First-principles data

DFT-LDA predicts that a sheet of C in R-3m (2 layers) has a cleavage energy of 0.15 J m-2.

GGA-PBEsol predicts that a neutral Al vacancy (11-fold site) in Pt2Al3 in P-3m1 (under -0.8% of biaxial strain in the (0001) plane, 30-atom cell, Al-rich) has a formation enthalpy of 2.81 eV.

PBE+D3(BJ) gives a 2D form of Janus SnSSe in #156 (3 layers) (remark: doubtful) a VBM depth below vacuum of 5.67 eV.

GFN1-xTB (tight binding) predicts that B4AsN3 in #215 has a B0 of 280 GPa.

Experiment gives Ni (Fm-3m) an ordered moment of 0.6 μB (fcc, for Ni, 0 K, neutron diffraction). GGA-PBE gives fcc Ni a density of electronic states g(E) within roughly 0.4 eV on either side of the Fermi level of 1.534 states/eV per atom, a spin polarization ratio near the Fermi energy of -68.95 % and a maximum local spin moment of 0.657 μB.

GGA-PBEsol gives a neutral Zr-on-vanadium antisite defect (Zr_V) in VZr2N3 in #164 (24-atom cell, from the pure elements) (remark: doubtful) a formation enthalpy of -1.40 eV.

When MgTiO3 (R-3) is measured, the highest zone-centre phonon is 714 cm⁻¹ (powder, 293 K, Raman spectroscopy). rigid-ion Morse (force field) predicts that MgTiO3 in C2/m (remark: doubtful: it relaxed to a cell whose proportions differ from the given one's by over 8%; without LO-TO splitting) has a highest Γ-point phonon frequency of 816 cm^-1.

GGA-PBE predicts that L10 PdNi in #123 has a longitudinal sound velocity vl (polycrystalline) of 5.090 km s⁻¹, a shear sound speed (polycrystalline) of 2.579 km s⁻¹ and a θD from elastic constants of 363.9 K.

GGA-PBE gives W replacing Ta (W_Ta) in TaVC2 in #166 (1 in 7) a density of electronic states g(E) within roughly 0.4 eV on either side of the Fermi level of 0.452 states/eV per atom.

GGA-PBEsol gives the (110) surface of GeSiO4 in C2221 (5.0 Å film) a mean nearest-neighbour (NN) spacing of 1.672 Å, a film thickness (nucleus to nucleus) of 2.372 Å and a minimum interatomic distance of 1.637 Å.

GGA-PBEsol predicts that the (001) face of Hf3C2N in #71 (9.7 Å film) has a mean nearest-neighbour (NN) spacing of 2.206 Å, a film thickness (nucleus to nucleus) of 8.013 Å and a minimum interatomic distance of 2.144 Å.

r²SCAN gives ScRbO2 in #194 a computed band gap of 3.99 eV.

PET-OMat-S (machine-learned potential) gives the (010) surface of ZrTi3N4 in C2/m (7.6 Å film) a γ_surf of 2.50 J m-2.

GGA-PBE predicts that the (001) face of CoTiSi in #62 (13.8 Å film) has a mean nearest-neighbour (NN) spacing of 2.369 Å, a film thickness (nucleus to nucleus) of 12.43 Å and a minimum interatomic distance of 2.238 Å.

r²SCAN gives OsZrP in #157 (remark: doubtful: the average over energy may be far from the value at the Fermi level itself, and can even change the other way) a density of electronic states g(E) within roughly 0.4 eV on either side of the Fermi level of 0.442 states/eV per atom.

MS2 gives the (110) face of zinc blende SnC in #216 (5.4 Å film, hydrogen-capped) a VBM depth below vacuum of 4.82 eV.